Simulation summary

Calculations on BSc4Se3 in Cmmm with r²SCAN yield a ρ of 4.63 g/cm^3, an energy relative to competing phases of 32 meV atom⁻¹, a crystal binding energy relative to isolated atoms of 5.30 eV atom⁻¹ and a D(E_F) of 0.28 per eV per atom.
Calculations on C3Ti2V in Immm with isotropic Eliashberg theory in r2SCAN yield an isotropic Migdal–Eliashberg critical temperature of 4.0 K.
With r²SCAN, we obtain for LiO6TaTe in R3 a mean sound velocity (Debye average) of 4.34 km s⁻¹, a maximum sound velocity over all directions of 7.43 km s⁻¹, a minimum sound velocity over all directions of 3.37 km s⁻¹, a polycrystalline acoustic impedance of 42.5 MRayl and a Cahill minimum thermal conductivity κ_min at room temperature of 1.30 W/(m·K).
Calculations on CoOs in Pmma with r2SCAN+DMFT at 600 K with a fixed double counting, paramagnetic, with an assumed rate for phonons (remark: with mostly assumed scattering) yield a ρ(T = 600 K) calculated within DMFT of 25 uOhm cm and a thermopower at 600 K from DMFT of -5.5 μV K⁻¹.
With r²SCAN, we obtain for a (30-32)-oriented surface of InPtTb in P-62m a surface energy γ of 1.22 J/m^2.
Calculations on AlGeTe3 in P-31m with r2SCAN+rVV10 (remark: without LO-TO splitting) yield a highest Γ-point phonon frequency of 293 cm⁻¹.
With AMSET, without screening, in r2SCAN with spin-orbit coupling, we obtain for half-Heusler TiPtGe in F-43m (temperature: 900, carriers: holes, doping: 19) a p-type carrier mobility at 900 K computed with AMSET of 16 cm² V⁻¹ s⁻¹, a Seebeck coefficient calculated with AMSET at 900 K and a hole concentration of 10¹⁹ cm⁻³ of 547 μV K⁻¹ and a maximum p-type power factor at 900 K from AMSET of 52.3 μW/(cm K²).
With r²SCAN, we obtain for Ir3Si in I4/mcm a cell volume per atom of 13.7 Å^3/atom.
Measurements on FePt (L1_0 tetragonal, P4/mmm) find a bulk modulus of 231 GPa (300 K, high-pressure synchrotron powder XRD). With r²SCAN, we obtain for L10 FePt in P4/mmm a bulk modulus B_0 of 218 GPa.
Experiment gives Co(SCN)2 (C2/m) a volume of 16.55 Å³/atom (2 K, diffraction). Calculations on Co(SCN)2 in C2/m with r²SCAN yield a cell volume per atom of 17.0 Å^3/atom.
With r2SCANh, we obtain for weberite-type La3O7Ta in Cmcm a high-frequency relative permittivity of 4.26, a frequency of the lowest-lying optic mode at the zone centre of -35 cm⁻¹ and a top of the phonon spectrum at Γ with the LO–TO correction applied of 855 cm⁻¹.
Calculations on a (3-2-12)-oriented surface of FeNb8 in R-3 with r2SCAN+rVV10 yield a surface energy γ of 2.77 J/m^2.